Calculated properties

We ran PBEsol on La$_3$NbO$_7$ (space group Cmcm) (+0.8% strain applied along the [010] axis) and found that its volume per atom is 15 A^3/atom. Experimentally, unstrained La3NbO7 (Cmcm) has a volume of 15.01 Å³/atom (diffraction).
We ran r2SCAN+rVV10 on Sc$_2$TaMn (space group Imm2) and found that its volume per atom is 18 A^3/atom.
We ran r2SCAN+rVV10 on W$_2$VTe$_4$Se$_2$ (space group P3m1) and found that its volume per atom is 25 A^3/atom.
When AgAuN$_2$O$_6$ (space group P2) (under an applied pressure of 4 GPa) is calculated with MACE-MPA-0 (machine-learned potential), the volume per atom is 13 A^3/atom.
We ran MACE-MPA-0 (machine-learned potential) on HfZrRuCo (space group F$\bar{4}$3m) and found that its volume per atom is 17 A^3/atom.
When LaTa$_3$O$_9$ (space group Pnma) is calculated with PBEsol, the volume per atom is 12 A^3/atom. Experimentally, it has a volume of 12.11 Å³/atom (diffraction).
When Cu$_2$HfP$_2$ (space group P$\bar{3}$m1) is calculated with optB88-vdW, the volume per atom is 16 A^3/atom.
When MnCo (space group Pnma) is calculated with HISS, the volume per atom is 10 A^3/atom.
We ran MS1 on BaSr$_2$SnO (space group P4/mmm) and found that its volume per atom is 30 A^3/atom.
When Ta5Re3 (space group P4/mmm) is calculated with PBEsol, the volume per atom is 16 A^3/atom.
We ran PBEsol on NiAs-type VS (space group P6$_3$/mmc) (under an applied pressure of 5 GPa) and found that its volume per atom is 12 A^3/atom. Experimentally, VS (P63/mmc) at ambient pressure has a volume of 14.21 Å³/atom (diffraction).
We ran r²SCAN on Ru$_9$Ni (space group P$\bar{6}$m2) and found that its volume per atom is 13 A^3/atom.